kagome metal CsTi3Bi5 was studied in optB86b-vdW, where its G_iso equals 17.5 GPa, its aggregate Young's modulus equals 44.1 GPa, its Poisson's ratio of a randomly oriented polycrystal equals 0.260, its elastic tensor component C11 equals 88.0 GPa, its elastic tensor component C12 equals 37.2 GPa and its elastic tensor component C13 equals 14.8 GPa.
Within r²SCAN0, rock-salt LiH is found to have a G_iso of 45.9 GPa, an aggregate Young's modulus of 97.5 GPa, a Poisson's ratio of a randomly oriented polycrystal of 0.0615, an elastic tensor component C11 of 86.3 GPa, an elastic tensor component C12 of 12.4 GPa and an elastic tensor component C13 of 12.4 GPa. Measurements on it find a shear modulus of 35 GPa (polycrystal, 298 K, 7Li isotope, ultrasound), a Young's modulus of 77.6 GPa (polycrystal, 298 K, 7Li isotope, ultrasound), a Poisson's ratio of 0.106 (isotropic average of measured elastic constants), a C11 of 63.6 GPa (single crystal, ultrasonic sound velocity) and a C12 of 14.9 GPa (298 K, adiabatic, 7Li isotope).